DFT results

With hybrid DFT (HSE06), we obtain for a neutral N vacancy (site 3 of 5) in Ga5AlN5P [Cm] (36-atom cell) a computed maximum gap around the Fermi energy of 0.351 eV and a computed energy of the lowest unoccupied state relative to the highest occupied state of 0.000 eV.

With hybrid DFT (HSE06), we obtain for the (100) facet of Cl2Cs2I2Sn [I4/mmm, #139] (13.8 Å thick layer) a surface energy of 0.12 J m-2.

With DD-RSH-CAM, we obtain for hafnium trisulphide (HfS3) [P21/m, #11] a computed maximum gap around the Fermi energy of 2.243 eV and a computed energy of the lowest unoccupied state relative to the highest occupied state of 2.243 eV. Experiment gives HfS3 (P21/m) a band gap of 1.95 eV.

Calculations on the point defect Cu_Ru in AlFeRuTi [F-43m, #216] (on 1 of 8 sublattice sites) with DFT (PBEsol) yield an electronic density of states near the Fermi level (within about 0.4 eV) of 0.880 states/eV per atom, a spin polarisation near the Fermi level of -29.21 %, a total spin magnetic moment of the cell of 3.718 Bohr magnetons and a largest local magnetic moment (spin contribution) of 0.547 Bohr magnetons.

With DFT (r2SCAN), we obtain for the (110) facet of Rh3V2 [Immm, #71] (6.5 Å thick layer) an electronic density of states near the Fermi level (within about 0.2 eV) of 0.848 states/eV per atom.

Calculations on the point defect Pb_Sb (site 1 of 2) in Ni4Sb4TiZr2 [I-42m, #121] (on 1 of 12 sublattice sites) with DFT (r2SCAN) yield a computed maximum gap around the Fermi energy of 0.408 eV and a computed energy of the lowest unoccupied state relative to the highest occupied state of 0.000 eV.

Calculations on the point defect Au_Mg (next to 4 Ag and 2 Mg) in Ag2Mg3Sr2 [C2/m, #12] (on 1 of 12 sublattice sites) with DFT (PBEsol) yield a substitution energy of -0.64 eV.

With SevenNet-0+D3(BJ) (machine-learned potential), we obtain for the (001) facet of Mo3NZn2 [P4132, #213] (10.1 Å thick layer) a surface energy of 2.79 J m-2.

With DFT (r2SCAN), we obtain for the (010) facet of CoMoNbTi [Imm2, #44] (6.4 Å thick layer) a computed energy band gap of 0.00 eV.

With DFT (PBEsol), we obtain for the (10-10) facet of Os2U [P63/mmc, #194] (14.0 Å thick layer) a work function of 4.09 eV.

With DFT (r2SCAN), we obtain for Au2GaMn [Fm-3m, #225] a bulk modulus K of 118 GPa.

With PBE0, we obtain for Ca3Lu4O9 [R3] a computed maximum gap around the Fermi energy of 6.088 eV and a computed energy of the lowest unoccupied state relative to the highest occupied state of 6.088 eV.